[r²SCAN+D3(BJ)] MgSn5O6 (P4mm), -1% biaxial strain in the (001) plane: volume = 17.1 Å³/atom
[r²SCAN] HfSi5C3Ge3 (P3m1): volume = 15.2 Å³/atom
[PBEsol] ordered Zn3Ga0.5Al0.5 (#38): volume = 14.8 Å³/atom
[revTPSS] LiAgCrO4 (#82), [001] axis strained uniaxially by +1.2%: volume = 14.8 Å³/atom
[rVV10] GeSeTe (#71), at p = 4.5 GPa: volume = 27.6 Å³/atom
[r²SCAN] Cu2Au2Sn (P3m1): volume = 17.2 Å³/atom
[HSE06] In3GaAl3P7 (R3m), +2% biaxial strain in the (0001) plane: volume = 23.3 Å³/atom
[GFN1-xTB (tight binding)] Al4BP5 (I-4m2): volume = 19.5 Å³/atom
[r²SCAN] LaSiBi2 (#123): volume = 27.9 Å³/atom
[r²SCAN] Ca8Ni3Pb (#6): volume = 31.2 Å³/atom
[r²SCAN] MgVF6 (P4/mmm), P4/mmm order with 67% unlike pairs: volume = 13.9 Å³/atom
[PBE0] Au2CdSiSe4 (#121): volume = 25.3 Å³/atom
[PBEsol] SrW2O6 (#12): volume = 13.9 Å³/atom
[PBEsol] KSmSe2 (R-3m), +2% uniaxial strain along [11-20]: volume = 29.8 Å³/atom
[PBEsol] 21H-carborundum, -1% biaxial strain parallel to (0001): volume = 10.2 Å³/atom; vs measured: unstrained SiC (R3m): volume = 10.35 Å³/atom (diffraction)
[HSE06+D3] SbOBr (antimonyl bromide) (#129): volume = 20.2 Å³/atom
[r²SCAN] Ta5W (#164): volume = 17.7 Å³/atom
[PBEsol] PoCl2 (#123), initial space group P4/mmm: volume = 27.1 Å³/atom; vs measured: PoCl2 (Pmmm): volume = 23.77 Å³/atom (diffraction)
[MACE-MPA-0 (machine-learned potential)] BaSnTi2O6 (#8): volume = 13.5 Å³/atom
[PBEsol] RuPd3 (#221): volume = 14.2 Å³/atom
[MACE-MPA-0 (machine-learned potential)] La2Ni4CoSi3 (#115): volume = 16.2 Å³/atom
[PBEsol] beta-barium metaborate: volume = 13.6 Å³/atom; vs measured: volume = 13.73 Å³/atom (293 K, diffraction)
[HSE06+D3] CI3F3Si (#12), at p = 3 GPa: volume = 23.7 Å³/atom
[r²SCAN] MoAlO2 (#166), at p = 16 GPa: volume = 10.3 Å³/atom